* B2 ScZn (Pm-3m): PET-OMAD-S (machine-learned potential) Voigt–Reuss–Hill shear modulus 41.21 GPa, isotropic Young's modulus in the Voigt–Reuss–Hill (VRH) scheme 104.5 GPa, stiffness matrix element C11 103.5 GPa, stiffness matrix element C12 60.57 GPa, stiffness matrix element C44 63.71 GPa, ν_H 0.267
* hexagonal AgAl (P6̄m2): optB88-vdW lowest optical-branch frequency at the BZ center (negative for an imaginary mode) 115.0 cm-1
* cubic potassium telluride (K₂Te) (Fm3̄m): r2SCAN meta-GGA calculated energy band gap 2.59 eV
* rock-salt AgCl (Fm-3m), at 6 GPa: DFT (PBEsol) bulk modulus 87 GPa; vs expt.: AgCl (Fm-3m) at ambient pressure: bulk modulus 44 GPa
* orthorhombic MgTiB₄ (Pmmm): r2SCAN meta-GGA (remark: doubtful: it includes the strain energy of another functional's geometry) alloy formation enthalpy from the P6/mmm parent compounds MgB₂ and TiB₂ 57.48 meV per atom
* BInN2 (I-42d): PET-OMat-S (machine-learned potential) Voigt–Reuss–Hill shear modulus 116.8 GPa, isotropic Young's modulus in the Voigt–Reuss–Hill (VRH) scheme 295.6 GPa, stiffness matrix element C11 389.8 GPa, stiffness matrix element C12 136.1 GPa, stiffness matrix element C13 168.0 GPa, stiffness matrix element C33 226.4 GPa
* rhombohedral rubidium azide (RbN₃) (R3̄m): HSE06@PBE calculated energy band gap 5.11 eV
* Ti3AlGe (Pm-3m): DFT (PBEsol) (remark: without LO-TO splitting) maximum zone-center phonon frequency (no LO-TO splitting) 495 cm-1
* hexagonal TiNb₂N₃ (P6̄m2): r2SCAN meta-GGA bulk modulus 309 GPa
* rhombohedral barium titanate (R3m), pressure: 5 GPa: DFT (PBEsol) (remark: without LO-TO splitting) maximum zone-center phonon frequency (no LO-TO splitting) 506 cm-1; vs expt.: BaTiO3 (R3m) at ambient pressure: highest zone-centre phonon 522 cm⁻¹ (single crystal, Raman scattering)
* NaNO2 (Imm2), -1% biaxial strain in the (010) plane: HSE06@PBE calculated smallest direct gap 4.518 eV; vs expt.: unstrained NaNO2 (Imm2): optical gap 3.14 eV (293.15 K, optical absorption edge)
* rock-salt lanthanum phosphide: DFT-LDA volume 26.2 Å³ per atom; vs expt.: volume 27.34 Å³/atom (diffraction)
* GaBAs2 (P-4m2), -1% biaxial strain in the (001) plane: DFT (PBEsol) (remark: without LO-TO splitting) maximum zone-center phonon frequency (no LO-TO splitting) 613 cm-1
* cubic TlH₃ (Pm3̄m): PBEsol+SOC density of states within about 0.4 eV of the Fermi energy 0.137 states/eV per atom
* rock-salt LiCl (Fm-3m), at 7.5 GPa: r2SCAN+D3(BJ) volume 14.1 Å³ per atom; vs expt.: LiCl (Fm-3m) at ambient pressure: volume 17.00 Å³/atom (diffraction)
* β-cristobalite-type GeO2 (I-42d): DFT (PBEsol) (remark: without LO-TO splitting) maximum zone-center phonon frequency (no LO-TO splitting) 895 cm-1; vs expt.: GeO2 (rutile-type, P42/mnm): highest zone-centre phonon 873 cm⁻¹ (300 K, micro-Raman spectroscopy)
* cubic MgLiBi (F4̄3m): PET-OMAD-S (machine-learned potential) volume 22.6 Å³ per atom
* Al2GaP2As (I-4m2): r2SCAN meta-GGA calculated smallest direct gap 2.052 eV
* trigonal Ta₃VC₂ (P3m1): DFT (PBEsol) (remark: doubtful) Drude ħω_p (c-axis component) 2.684 eV, (ρλ)_c 32.92 10⁻¹⁶ Ω m²
* tetragonal NbRuRhAl (P4mm): DFT (PBEsol) density of states within about 0.2 eV of the Fermi energy 0.635 states/eV per atom, average v_F 4.152 10⁵ m/s, Voigt–Reuss–Hill shear modulus 92.87 GPa, isotropic Young's modulus in the Voigt–Reuss–Hill (VRH) scheme 245.3 GPa, stiffness matrix element C11 336.5 GPa, stiffness matrix element C12 151.9 GPa
* tetragonal dinickel silicide (Ni₂Si) (I4/mmm), same cell size and shape as Pt₂Si: DFT (PBEsol) density of states within about 0.2 eV of the Fermi energy 0.661 states/eV per atom, average v_F 4.712 10⁵ m/s, max. atomic spin moment m_s 0.000 μB
* hexagonal close-packed sodium: r2SCAN meta-GGA electron-phonon resistivity at 300 K 2.9 μΩ cm; vs expt.: Na (bcc, Im-3m): resistivity 4.2 μΩ cm (273 K)
* rock-salt titanium carbide (Fm3̄m), +1.2% (001) biaxial strain: r2SCAN meta-GGA (ρλ)_c 23.83 10⁻¹⁶ Ω m², E_strain 5.168 meV per atom, half-trace of the in-plane stress tensor (compression negative) 6.630 GPa
* hexagonal cesium magnesium bromide (CsMgBr₃) (P6₃/mmc): SevenNet-0 (machine-learned potential) volume 34.5 Å³ per atom
* B1 calcium telluride: PBEsol0 calculated energy band gap 2.86 eV; vs expt.: optical gap 4.1 eV
* cubic zinc oxide (ZnO) (F4̄3m): rSCAN calculated smallest direct gap 1.152 eV; vs expt.: band gap 3.27 eV (zinc blende)
* fcc iridium, -1.5% (001) biaxial strain: PET-MAD-S 1.6 (machine-learned potential) E_strain 10.79 meV per atom, half-trace of the in-plane stress tensor (compression negative) -8.211 GPa
* hexagonal potassium antimonide: GLLB-SC (remark: doubtful) hole conductivity effective mass (directional harmonic mean) 2.095 mₑ
* BN (Fmm2), +1% biaxial strain in the (010) plane: GFN1-xTB (tight binding) volume 9.5 Å³ per atom; vs expt.: unstrained BN (F-43m): volume 5.91 Å³/atom (diffraction)
* hexagonal YGa₂ (P6/mmm), +1.2% (0001) biaxial strain: AM05 volume 20.3 Å³ per atom; vs expt.: unstrained YGa2 (P6/mmm): volume 21.10 Å³/atom (diffraction)
* tetragonal AlBP₂ (P4̄m2): DFT (PBEsol) stiffness matrix element C13 74.20 GPa, stiffness matrix element C33 237.7 GPa, stiffness matrix element C44 87.96 GPa, ν_H 0.234, H_V (empirical estimate) 11.31 GPa, isotropic aggregate V_P 9.036 km s⁻¹
* greenockite (cadmium sulfide), pressure: 4 GPa: PET-OMat-S (machine-learned potential) volume 24.5 Å³ per atom; vs expt.: CdS (P63mc) at ambient pressure: volume 25.12 Å³/atom (diffraction)